When A-gadolinium oxide is calculated with DSH (remark: doubtful: the k-points may have missed a band edge, or a crossing of bands), the calculated band gap is 6.53 eV. Experiment gives Gd2O3 (bixbyite, Ia-3) a band gap of 5.3 eV. We ran MACE-MPA-0 (machine-learned potential) on MnSnNi6 (P4/mmm) (1 + 1 superlattice) and found that its atomic volume is 12.1 A^3/atom. When a sheet of Sb$_2$S$_2$Te (parallel bilayer, S-on-Te stacking) is calculated with HSE06+D3, the unit-cell edge length a is 3.997 Å, the nearest-neighbor distance averaged over all atoms is 2.755 Å, the out-of-plane distance between the outermost atoms is 16.64 Å and the center-to-center interlayer distance is 9.787 Å. When MnCu (Pmma) (2 + 2 superlattice) is calculated with GGA-PBEsol, the atomic volume is 11.0 A^3/atom. When Ni (nickel) is calculated with MACE-MPA-0 (machine-learned potential), the atomic volume is 10.9 A^3/atom. As measured, it has a volume of 10.94 Å³/atom (293 K, diffraction). When tetragonal TaTiSi (P4/mbm, #127) (1/1 SL) is calculated with r²SCAN+SOC, the atomic volume is 15.7 A^3/atom. We ran r²SCAN+D3(BJ) on rhombohedral CsScTe$_2$ (R$\bar{3}$m, #166) and found that its m$_e$* is 0.56 m₀. When tetragonal Ti$_2$Nb$_2$MoCo$_3$ (P4/mmm, #123) (4/4 SL) is calculated with PET-OMat-S (machine-learned potential), the formation enthalpy is -0.17 eV per atom. When orthorhombic LaYIr$_2$Zn (Pmmn, #59) (2/2 SL) is calculated with GGA-PBEsol, the formation enthalpy is -0.66 eV per atom. We ran mTASK on Al2SeSBr2 (Pm) (remark: doubtful) and found that its harmonic average of the effective mass of holes over crystal directions is 1.292 m₀. We ran GGA-PBEsol on tetragonal Pd$_2$Pt$_2$NiCu$_3$ (P4mm, #99) (1/1 SL) and found that its electronic DOS in a window of about ±0.4 eV centered on the Fermi energy is 0.991 states/eV per atom, its spin polarization near the Fermi level is -20.07 %, its maximum local spin moment is 0.785 Bohr magnetons, its MCA energy (positive for easy-axis anisotropy) is -0.085 meV per atom, its magnetocrystalline anisotropy energy density (positive for an easy axis) is -1.042 MJ/m³ and its element-resolved orbital moment for the most magnetic element is 0.048 Bohr magnetons. When Hf6GeBi2 (P-6) is calculated with PET-MAD-S 1.6 (machine-learned potential), the G$_{VRH}$ is 42.37 GPa, the Hill-averaged Young's modulus is 112.5 GPa, the elastic stiffness c11 is 152.2 GPa, the elastic stiffness c12 is 91.32 GPa, the elastic stiffness c13 is 86.37 GPa and the elastic stiffness c33 is 148.6 GPa. When tetragonal Fe$_4$MnCoPt$_4$Ni$_2$ (P4mm, #99) (2/2 SL) is calculated with MACE-MPA-0 (machine-learned potential), the atomic volume is 13.4 A^3/atom. We ran GGA-PBEsol on orthorhombic CsRb$_3$Pt$_2$Sb$_4$ (Amm2, #38) and found that its calculated band gap is 0.54 eV. When NiIrGe2 (Pmc21) (1 + 1 superlattice) is calculated with GGA-PBEsol, the formation enthalpy is -0.37 eV per atom. We ran GGA-PBEsol on Nb2Co2In (P4/mbm) and found that its electronic DOS in a window of about ±0.4 eV centered on the Fermi energy is 0.702 states/eV per atom.